Computed values

Q: What does vdW-DF-cx give for a freestanding sheet of HfSe6TiV (space group No. 8) (1 layer thick)?
A: The workfunction is 5.62 eV.

Task: estimate the HSE06 result for the (110) surface of IrNi4 (space group No. 87) (d_slab = 11.9 Å) (remark: doubtful).
Answer: workfunction 4.28 eV

Q: What does HSE06 give for BiLa4P2Te (space group No. 10)?
A: The DOS near EF (about ±0.4 eV) is 0.281 states/eV per atom.

Task: estimate the PBEsol result for a (11-20) slab of As2MgSn2 (film thickness ~8 Å, plane indexed on the ordered lattice, Ge replacing the outermost Sn atoms).
Answer: workfunction 4.66 eV

Q: What does HSE06 give for a neutral vacancy on the aluminum sublattice (next to 10 Al, 1 Cu and 1 Mo) in Al10CuMo (space group No. 2) (36-atom supercell)?
A: The DOS near EF (about ±0.4 eV) is 0.384 states/eV per atom.

Task: estimate the PET-OMat-S (machine-learned potential) result for AlGa4In (space group No. 12).
Answer: ΔEf 0.05 eV/atom

Q: What does r2SCAN give for the (100) surface of MgAuZn2 (space group I4/mmm) (4.0 Å film) (remark: doubtful)?
A: The workfunction is 3.73 eV.

Task: estimate the HSE06 result for Ag2SiTe3 (space group No. 36).
Answer: lattice parameter along the a axis 13.23 Å, b 7.710 Å, length of lattice vector c 7.199 Å, mass density 5.669 g/cc, average nearest-neighbor distance 2.592 Å and avg. distance from Si to its 4 NNs 2.539 Å

Task: estimate the LDA result for the (0001) surface of CaY3 (space group No. 194) (d_slab = 11.4 Å).
Answer: workfunction 2.41 eV

Task: estimate the r2SCAN+D3(BJ) result for a neutral native rhodium interstitial in BaBiO6Rh (space group No. 149) (27-atom supercell).
Answer: total magnetization of the cell 3 Bohr magnetons and largest on-site spin moment 0.549 Bohr magnetons

Task: estimate the r2SCAN result for a neutral vacancy on the magnesium sublattice (next to 5 Mg, 8 Ni and 1 Sc) in Mg3Ni4Sc (space group No. 123) (32-atom supercell).
Answer: mean radial displacement of the defect's first coordination shell (positive outward) -0.099 Å and maximum displacement of a host atom from its unrelaxed position 0.239 Å

Task: estimate the HSE12 result for Ga3In3P2Sb4 (space group No. 8).
Answer: DOS near EF (about ±0.4 eV) 0.033 states/eV per atom

Task: estimate the LDA result for CsCuS (space group Cmcm).
Answer: theoretical largest spacing between adjacent energy levels near the Fermi level 1.626 eV and theoretical occupied-unoccupied gap 1.626 eV

Task: estimate the r2SCAN result for CrTe4V4 (space group No. 87).
Answer: hole eff. mass (directional harmonic avg.) 0.506 m₀

Q: What does GAM give for CaCl4CsRb (space group No. 107)?
A: The hole eff. mass (directional harmonic avg.) is 2.971 m₀.

Task: estimate the r2SCAN+D3(BJ) result for barium replacing titanium in 1T-titanium disulphide (doped with 25% barium) (remark: doubtful: a label or description may not fit the structure that was computed).
Answer: doped-site bond distance d_avg, averaged over the 6 nearest neighbours 3.106 Å

Q: What does HISS+SOC give for a (100) slab of Mo6Ta2W (film thickness ~12 Å, plane indexed on the ordered lattice, Nb replacing the outermost Mo atoms)?
A: The workfunction is 3.50 eV.

Q: What does PBEsol give for aluminum replacing magnesium in Mg2Pd9W (space group No. 123) (substituted fraction x = 1/8)?
A: The DOS near EF (about ±0.4 eV) is 0.640 states/eV per atom.

Task: estimate the PBEsol result for the (100) surface of GdKO3Pd (space group No. 12) (d_slab = 6.3 Å).
Answer: specific surface energy 0.69 J/m2

Experiment gives SrMoO4 (I41/a) a C33 of 104 GPa (tetragonal, single crystal, 298 K), a C44 of 34.9 GPa (ultrasound velocities), a Poisson's ratio of 0.278 (298 K, Hill average from single-crystal elastic constants, ultrasonic pulse), a longitudinal speed of sound of 5.106 km/s (298 K, Hill average from single-crystal elastic constants, ultrasonic pulse), a transverse speed of sound of 2.712 km/s (Hill average from single-crystal elastic constants, ultrasonic pulse) and a Debye temperature of 252 K (scheelite, from elastic constants).
Task: estimate the PBEsol result for tetragonal strontium molybdate(VI).
Answer: elastic tensor component C33 105.0 GPa, elastic tensor component C44 34.22 GPa, Poisson's ratio (Voigt–Reuss–Hill average) 0.297, longitudinal sound velocity vl (polycrystalline) 4.960 km s⁻¹, polycrystalline transverse sound velocity 2.667 km s⁻¹ and θD from elastic constants 364.8 K

Q: What does r2SCAN give for Ni3Cu5 (space group Cmmm)?
A: The Hill-averaged shear modulus GH is 65.13 GPa, the modulus of elasticity (Hill average) is 175.1 GPa, the Poisson's ratio (Voigt–Reuss–Hill average) is 0.344, the longitudinal sound velocity vl (polycrystalline) is 5.423 km s⁻¹, the polycrystalline transverse sound velocity is 2.643 km s⁻¹ and the θD from elastic constants is 397.6 K.

Task: estimate the PBEsol result for a neutral vacancy on the nickel sublattice (12-fold site) in LaNi6Si4 (space group No. 187) (33-atom supercell).
Answer: DOS near EF (about ±0.4 eV) 0.582 states/eV per atom

Q: What does PBEsol give for Ge3O8Zr (space group No. 3)?
A: The Hill-averaged shear modulus GH is 76.48 GPa, the modulus of elasticity (Hill average) is 205.3 GPa, the mixing enthalpy with respect to Pbcn GeO2 and Pbcn ZrO2 is 37.23 meV atom⁻¹, the Poisson's ratio (Voigt–Reuss–Hill average) is 0.342, the longitudinal sound velocity vl (polycrystalline) is 7.240 km s⁻¹ and the polycrystalline transverse sound velocity is 3.548 km s⁻¹.

Task: estimate the LDA result for the (010) surface of Au2Rb2SeTe (space group No. 38) (d_slab = 14.0 Å) (remark: doubtful: the cells may differ in a second way, such as a distortion that only some of them made, so their differences needn't come from the stated change).
Answer: IP 4.63 eV